Simulation summary

## ordered BaTi0.5Zr0.5O3 in P4/mmm
SevenNet-l3i5 (machine-learned potential) results
formation enthalpy: -3.14 eV/atom

## ordered Sr0.75Ca0.25Se in Cmmm
GGA-PBE results
K_0: 43 GPa

## lanthanum lutetium oxide in R-3c, at p = 12 GPa
MACE-MPA-0 (machine-learned potential) results
V/N: 13.7 A^3/atom

## AlWCN in P3m1
DFT-LDA results
density of states within about 0.2 eV of the Fermi energy: 0.242 states/eV per atom
mean Fermi velocity ⟨v_F⟩: 3.993 10⁵ m/s

## ZrHfO4 in P-4m2, +1% biaxial strain in the (001) plane
GGA-PBEsol results
strain perpendicular to the (001) plane: -0.397 %

## Li2CdPb in Fm-3m, fixed Li2MgPb cell
r²SCAN results
lowest zone-center optical phonon frequency (negative if imaginary): 69.55 cm⁻¹

## cubic perovskite lead metastannate in Pm-3m
GGA-PBEsol results
lowest zone-center optical phonon frequency (negative if imaginary): -114.5 cm⁻¹
relative permittivity ε_r (electronic contribution, averaged over directions): 6.260

## TaNbSe5 in Pm
MACE-MPA-0 (machine-learned potential) results
remark: without LO-TO splitting
highest optical phonon frequency at Γ: 208 cm⁻¹

## ordered Na0.5Li0.5AsSe2 in Cm
mBJ results
electron effective mass: 0.12 m₀

## GeSi4C in P3m1
LAK results
V/N: 17.7 A^3/atom

## Mg2AlTaO6 in P4/mmm
revTPSS results
V/N: 11.3 A^3/atom

## PbLaAlO4 in I4mm
r²SCAN results
remark: without LO-TO splitting
highest optical phonon frequency at Γ: 638 cm⁻¹

## cubic gallium phosphide
GGA-PBEsol results
V/N: 20.6 A^3/atom
lab value: volume = 20.24 Å³/atom (diffraction)

## Li2AuAgSn2 in P-6m2
PET-OMAD-S (machine-learned potential) results
elastic modulus C44: 8.71 GPa

## ordered Sr0.5Ca0.5MnBi2 in P4mm, -1.2% [100] uniaxial strain
GGA-PBE results
remark: not the ground state
spin polarisation near the Fermi level: -27.80 %
largest atomic spin magnetic moment: 3.780 Bohr magnetons
strain energy per atom: 0.780 meV per atom
uniaxial stress (tension positive): -0.654 GPa

## indium monotelluride in R3m
DFT-LDA results
remark: doubtful: the gap is so narrow that the bands may be crossed or inverted
calculated direct gap E_g,dir: 0.092 eV
lab value: InTe (tetragonal TlSe-type, I4/mcm): band gap = 0.4 eV (77 K, scanning tunnelling spectroscopy)

## Ti2Nb2VN5 in I4mm
PET-OMat-S (machine-learned potential) results
elastic modulus C44: 40.87 GPa

## WTi3O8 in P2/m, at p = 7.5 GPa
GGA-PBEsol results
V/N: 10.3 A^3/atom

## PbZrBr6 in P312
vdW-DF-C09 results
calculated band gap E_g: 2.47 eV

## HfSn2S3Se3 in Cm
r2SCAN+rVV10 results
V/N: 24.6 A^3/atom

## ordered W0.5Mo0.5S2 in P-6m2
PBE+D3(BJ) results
calculated density: 6.517 g/cm3
average distance from each atom to its closest neighbor: 2.403 Å
a: 3.151 Å
cell parameter along the c axis: 12.09 Å
average nearest-neighbor distance at the 6-coordinate Mo site: 2.400 Å

## Ag2H2OTe in Pm
HSE results
remark: doubtful: the step to a band edge, which was taken from another method's bands, may not hold here
calculated direct gap E_g,dir: 0.817 eV

## gamma-potassium nitrate
GGA-PBE results
V/N: 16.6 A^3/atom
lab value: volume = 15.53 Å³/atom (298 K, diffraction)

## face-centered cubic magnesium
PET-MAD-S 1.6 (machine-learned potential) results
polycrystalline longitudinal sound velocity: 5.794 km s⁻¹
polycrystalline transverse sound velocity: 2.996 km s⁻¹
Debye temperature (elastic): 351.6 K
lab value: Mg (P63/mmc): transverse speed of sound = 3.05 km/s (drawn, annealed), Debye temperature = 403 K (compiled low-temperature limit); Mg (phase not stated): longitudinal speed of sound = 5.77 km/s (bulk (plate) velocity)